Calculated properties

Calculations on RuCo in Pmma, no. 51 with PET-OMat-S (machine-learned potential) yield a volume per atom of 12.1 Å3/atom.
Calculations on LaNiSnN in P4/nmm, no. 129 with PBEsol yield a formation energy from the elements of -0.73 eV atom⁻¹.
With r2SCAN, we obtain for BaNiRuGe2 in I-4m2 a volume per atom of 20.8 Å3/atom.
With TASK, we obtain for monoclinic copper germanium sulfide a computed energy band gap of 0.70 eV. In experiments on Cu2GeS3 (Cc), the band gap is 1.65 eV (powder, 295 K, quantum-efficiency edge).
Calculations on BaCaAg4Ge4 in P4/mmm (1 + 1 superlattice) with MGGAC yield a computed energy band gap of 0.00 eV.
With r2SCAN+D3(BJ), we obtain for Cs2LuScTe4 in R-3m, no. 166 (2 + 2 superlattice) an effective mass of electrons of 0.76 m_0.
Calculations on CsTbS2 in R-3m, no. 166 with PBEsol+SOC yield a largest on-site spin moment of 5.710 μ_B and a largest orbital moment magnitude on any atom of 1.281 μ_B.
Calculations on RbAlP in C2/m, no. 12 with PBEsol yield a computed energy band gap of 0.64 eV.
With rVV10, we obtain for a freestanding sheet of Ca2In2S5 (two layers, parallel, S over S) a bilayer binding energy of 0.183 J/m^2.
With r2SCAN, we obtain for CdGeP2 (cadmium germanium phosphide) in R3m, no. 160 a crystal density of 4.426 g/cc, an average distance from each atom to its closest neighbor of 2.363 Å, a lattice constant a of 4.028 Å, a cell parameter along the c axis of 19.79 Å and a mean separation ⟨d⟩ between cadmium and its 4 closest neighbors of 2.507 Å. In the lab, CdGeP2 (chalcopyrite, I-42d) shows a density of 4.48 g/cm³.
Calculations on Pd3AuIn in C2/c, no. 15 with HSE06 yield a computed energy band gap of 0.00 eV.
With AM05, we obtain for Sc4Ir2CoNi in R-3m, no. 166 (1 + 1 superlattice) a density of states within about 0.4 eV of the Fermi energy of 0.517 states/eV per atom.